Simulation summary

half-Heusler LiAlSi by HSE06 -> formation energy from the elements -0.25 eV atom⁻¹
CaH(NH2) in P2_1/c by GW (G₀W₀@r2SCAN) -> computed energy band gap 6.39 eV
NaLiTe in P6_3mc by a fit to the RPA's screening (on r2SCAN's bands) -> inverse screening length 1.10 Å⁻¹
dibromogermane (GeH2Br2) in P-1 by r2SCAN+D4 -> formation energy from the elements -0.31 eV atom⁻¹
SO3Cl2 in P2_1 by rev-vdW-DF2 -> ρ 2.05 g/cm^3, signed distance to the hull of all other phases (positive above) 114 meV per atom
AgNiCrF6 in F-43m by PBE -> maximum local moment m_max 2.43 μB, volume magnetization μ_0M 0.48 T, magnetic energy difference ΔE = E_other − E_FM (lowest-energy other order) 21 meV per magnetic atom
Hf2C in Fd-3m by r2SCAN -> magnetic moment 0.00 μB per atom
NaNpO2(CO3) in Pmn21 by r2SCAN -> cell volume per atom 14.2 Å³ per atom [lab value: volume 14.16 Å³/atom (diffraction)]
CdVF4 in P2/c by r2SCAN -> maximum local moment m_max 2.26 μB, volume magnetization μ_0M 0.00 T, magnetic energy difference ΔE = E_other − E_FM (lowest-energy other order) -5 meV per magnetic atom
K4Nb4V2O17 in P-3m1 by r2SCAN+rVV10 -> computed E_g (direct) 2.17 eV
CoNi3Pt4 in R-3m by r2SCAN -> formation energy from the elements -0.10 eV atom⁻¹
LaAsO3 in P2_1/m by HSE06 -> computed energy band gap 3.98 eV
β-NiZn in Pm-3m by r2SCAN -> bulk modulus B_0 171 GPa
Y5Co2C8Cl2 in Pm by PBE -> magnetic moment 0.00 μB per atom
ZrPdAgIn in F-43m by r2SCAN -> ρ 9.45 g/cm^3, crystal binding energy relative to isolated atoms 4.24 eV atom⁻¹, D(E_F) 0.37 per eV per atom
LaScSe3 in Pnma by r2SCANh -> cell volume per atom 24.6 Å³ per atom